wurtz-kesterite Li₂ZnSnS₄ by HSE06@PBE → theoretical lowest direct band-gap energy E_dir 3.333 eV; vs measured: band gap 2.87 eV (powder, diffuse reflectance)
wurtzite lithium chloride by PBEsol → theoretical lowest direct band-gap energy E_dir 5.849 eV; vs measured: LiCl (NaCl structure, Fm-3m): band gap 9.3 eV
TiSnPtS6 [R3], +2% biaxial strain in the (0001) plane, other dimensions held by HSE06+D3 → theoretical lowest direct band-gap energy E_dir 1.712 eV, hole effective mass m_h* harmonically averaged over directions 1.006 m_0, strain energy E_s 7.555 meV/atom, mean in-plane stress (negative in compression) 3.048 GPa
Li₂MgSnTe₄ [I4̄, no. 82] by HSE12 → theoretical lowest direct band-gap energy E_dir 2.504 eV, hole effective mass m_h* harmonically averaged over directions 0.469 m_0
Ba₂Ca₂Sb₂Se [I4/mmm, no. 139] by TASK → theoretical lowest direct band-gap energy E_dir 1.723 eV
Al7Sb5As2 [R3m], at 3 GPa by HSE06 → theoretical lowest direct band-gap energy E_dir 1.259 eV
C6H16Al2Cl4N2 [P-1], at 1.5 GPa by HSE06+D3(BJ) (remark: doubtful: the cell isn't fully relaxed) → theoretical lowest direct band-gap energy E_dir 7.309 eV, hole effective mass m_h* harmonically averaged over directions 2.444 m_0
K₃Ag₃SbAs [R3m, no. 160], at 3 GPa by r²SCAN+SOC → theoretical lowest direct band-gap energy E_dir 1.087 eV